Simulation summary

1. TaNb2Cr2N5 (Imm2), pressure: 10 GPa: GGA-PBEsol calculated energy gap 0.00 eV
2. BaZrO3 (I4/mcm): r²SCAN calculated energy gap 3.73 eV [experiment: BaZrO3 (cubic perovskite, Pm-3m): band gap = 5.33 eV]
3. MgAg2SnSe4 (I-42m), +0.75% isotropic strain within the (110) plane: AM05 (remark: doubtful: the gap is so narrow that the bands may be crossed or inverted) calculated energy gap 0.10 eV
4. WMo2O8 (P-3m1), (001)-plane biaxial strain: +3%, cell clamped out of plane: HSE calculated energy gap 0.00 eV
5. ScPb2TaO6 (I4/m): HSE calculated energy gap 3.41 eV
6. SrHfSb2O8 (P-3m1): HSE12 calculated energy gap 4.59 eV
7. HfSnSSe3 (Cm): HSE (remark: doubtful) calculated energy gap 0.25 eV
8. PtS (platinum(II) sulfide) (P4_2/mmc), (001)-plane biaxial strain: +1.5%, cell clamped out of plane: HSE06@PBE calculated energy gap 1.50 eV [experiment: unstrained PtS (P42/mmc): optical gap = 0.8 eV (298 K)]
9. C2H6Cu (P2_1/c): HSE06+D3(BJ) calculated energy gap 0.00 eV
10. TaWCo3Cu (R3m): HSE calculated energy gap 0.00 eV
11. IrNi3Cu6Al2 (P3m1): AM05 calculated energy gap 0.00 eV
12. GeSeTe (I2_12_12_1): evGW0@r2SCAN calculated energy gap 1.97 eV
13. Mn4Pd8MgZnBi2 (C2/m): HISS calculated energy gap 0.00 eV
14. Sr2PtCoSi2 (P-4m2), (001)-plane biaxial strain: +1.6%, cell clamped out of plane: HSE calculated energy gap 0.00 eV
15. Nb3Ni2 (P6_3/mmc), under +3.38% shear between [11-20] and [0001]: HSE calculated energy gap 0.00 eV
16. FeCo2Ga3 (P4/mmm), +1% isotropic strain within the (001) plane: GGA-PBEsol calculated energy gap 0.00 eV
17. Hf2SnGeO8 (I-4m2), under +2.25% shear between [110] and [001]: B3PW91 calculated energy gap 5.22 eV
18. Ti2VMo2 (R-3m), pressure: 4 GPa: r²SCAN calculated energy gap 0.00 eV
19. TlGaF6 (R-3), +3% isotropic strain within the (0001) plane: revM06 calculated energy gap 7.19 eV
20. urea (CH4N2O) (P-421m): rMGGAC calculated energy gap 6.16 eV [experiment: optical gap = 6.18 eV (optical data)]
21. Ga7AlTe2Se6 (P3m1), pressure: 6 GPa: HSE06+D3 calculated energy gap 1.02 eV
22. Ga2Al2Se3S (P3m1), pressure: 3 GPa: HSE06@PBE calculated energy gap 1.44 eV
23. H3Se2 (P1), pressure: 2 GPa: HSE06+D3 calculated energy gap 3.23 eV
24. C28H24N2O4S4 (P-1), pressure: 2 GPa: HSEsol calculated energy gap 1.46 eV